First-principles data

When NbSe2 (P-6m2) is measured, the volume is 22.24 Å³/atom (diffraction). vdW-DF3-opt2 predicts that NbSe2 [Pa-3] has a volume of 21.6 Å³ per atom.

HSE gives CdHg₂Te₃ [#36] a calculated band gap of 0.48 eV.

AM05 predicts that Fe₆NiPt [#139] has a DOS within ~0.4 eV of EF of 1.301 states/eV per atom, a spin polarisation of the electronic states near the Fermi level of -26.87 % and a largest local magnetic moment (spin contribution) of 2.492 Bohr magnetons.

r²SCAN gives AgAuSnO2 [C2/c] a unit-cell parameter a of 8.260 Å, a lattice constant b of 9.131 Å, a c of 5.871 Å, a ρ of 8.937 g/cm^3, a ⟨dNN⟩ of 2.097 Å and a ∠(a, c) of the conventional cell of 130.1 degrees.

GGA-PBEsol predicts that AgNiPt₄ [#123] (antiferromagnetic order between adjacent (110) planes) has a volume of 14.5 Å³ per atom.

PET-OMAD-S (machine-learned potential) gives BP₂Sc₄ [#139] a bulk modulus B0 of 88 GPa.

HSE gives Cu₂Se₂TeTi [#44] (under biaxial strain of -3% in the (001) plane) a calculated minimum direct band gap of 1.304 eV, a strain energy per atom of 8.835 meV per atom and a mean in-plane stress (negative in compression) of -1.710 GPa.

rev-vdW-DF2 predicts that MoNb₂S₈Ti [#44] (1 GPa) has a volume of 18.4 Å³ per atom.

SevenNet-l3i5 (machine-learned potential) gives Al₃Ru [#194] a volume of 15.5 Å³ per atom.

r2SCAN+rVV10 predicts that PtSn₂Te₆ [#164] has a DOS within ~0.2 eV of EF of 0.331 states/eV per atom, a polycrystalline shear modulus in the Voigt-Reuss-Hill approximation of 13.79 GPa, a Young's modulus (Voigt–Reuss–Hill average) of 36.49 GPa, an elastic tensor component C11 of 92.03 GPa, an elastic tensor component C12 of 39.96 GPa and an elastic tensor component C13 of 19.98 GPa.

WC gives HgZn2Cd2STe4 [P1] (P1 order with 56% unlike pairs) (remark: doubtful: it includes the strain energy of another functional's geometry) a formation enthalpy of -0.33 eV/atom.

GGA-PBEsol predicts that Al₆Co₅Ir [#65] has an elastic-constant Debye temperature TD of 572.9 K.

MS1 gives Ge₂IrU [#71] a calculated band gap of 0.00 eV.

HSE gives CuH [#186] a calculated minimum direct band gap of 2.470 eV.

SevenNet-l3i5 (machine-learned potential) predicts that Cd₂MgSn₂Te₅ [#166] has a bulk modulus B0 of 43 GPa.

HISS predicts that N₂Na₂Ti [#164] has a bulk modulus B0 of 41 GPa.